According to PBE0, Li2BeO2 (lithium beryllium oxide) [I-42d, No. 122] has a calculated minimum direct energy gap of 8.25 eV, a density of 2.36 g/cc and an energy relative to competing phases of -8 meV/atom. According to DD-RSH-CAM with spin-orbit coupling, CdCl2 [P-3m1] has a calculated E_gap of 6.60 eV. Experimentally, CdCl2 (phase not stated) has a band gap of 6.7 eV (35 K, approximate, onset of interband transition above exciton peak, reflectance). According to r2SCAN meta-GGA, Co8Al7 [P-3m1] has a formation enthalpy of -0.49 eV/atom. At the HSE06 hybrid DFT level, BaNb2O6 [P-3] shows a calculated E_gap of 5.42 eV. In experiments on BaNb2O6 (C2221), the band gap is 3.77 eV (powder, diffuse reflectance). At the r2SCANh level, a neutral zirconium-site vacancy in Zr15Hf5O37S [P1, No. 1] shows a net magnetic moment of the vacancy supercell relative to the pristine supercell of 0.00 μB. According to PET-MAD, by classical dynamics at 300 K, orthorhombic NiGe [Pnma] (temperature: 1100) has a linear CTE at 300 K (MD, universal potential) of 14.1 ppm/K. According to r2SCAN meta-GGA, InN [F-43m] has a shear modulus G of 55 GPa and an E of 145 GPa. At the r2SCAN meta-GGA level, a (211)-oriented surface of MgWO4 (magnesium tungsten oxide) [P-43m, No. 215] shows a γ_surf of 0.73 J m-2. At the r2SCAN meta-GGA level, AgAu4 intermetallic [I4/m, No. 87] shows a net magnetization of 0.00 μB/atom. At the r2SCAN meta-GGA level, FeGaAl intermetallic [I4mm, No. 107] shows a density of 6.53 g/cc, an energy relative to competing phases of 68 meV/atom, a cohesive energy Ec of 3.82 eV/atom and a DOS at the Fermi level of 0.03 per eV per atom. According to r2SCAN+rVV10, Ba3Sc4O9 [R-3m] has an elongation of the equilibrium crystal habit of 1.05, a flatness of the equilibrium crystal shape of 1, a percentage of total facet area from the dominant form in the equilibrium morphology of 60 %, a mean surface energy of the equilibrium morphology of 1.20 J m-2, a formation energy of a 5 nm nanoparticle of -3.453 eV/atom and a degree of sphericity of the equilibrium crystal habit of 0.91. According to r2SCAN+rVV10, AgY3SiSe7 [P63, No. 173] has a formation enthalpy of -1.52 eV/atom. At the r2SCAN+rVV10 level, a (001)-oriented surface of Y3SiTe2 [I4/mmm, No. 139] shows a work function Φ of 3.26 eV. At the r2SCAN meta-GGA level, CeAl4 intermetallic [Imma, No. 74] shows a largest local moment of 0.86 μB, a net magnetization of 0.00 T, an absolute spin polarisation at the Fermi level of 0.00 % and an energetic preference for ferromagnetism over the lowest-lying alternative ordering of -8 meV per magnetic atom. According to r2SCAN meta-GGA, ordered ZnSe0.8S0.2 [R3m, No. 160] has a bulk modulus K of 67 GPa. According to r2SCAN meta-GGA, Cu27Pb2Sn24Bi4 intermetallic [C2/m, No. 12] has a cell volume per atom of 19.8 Å^3/atom.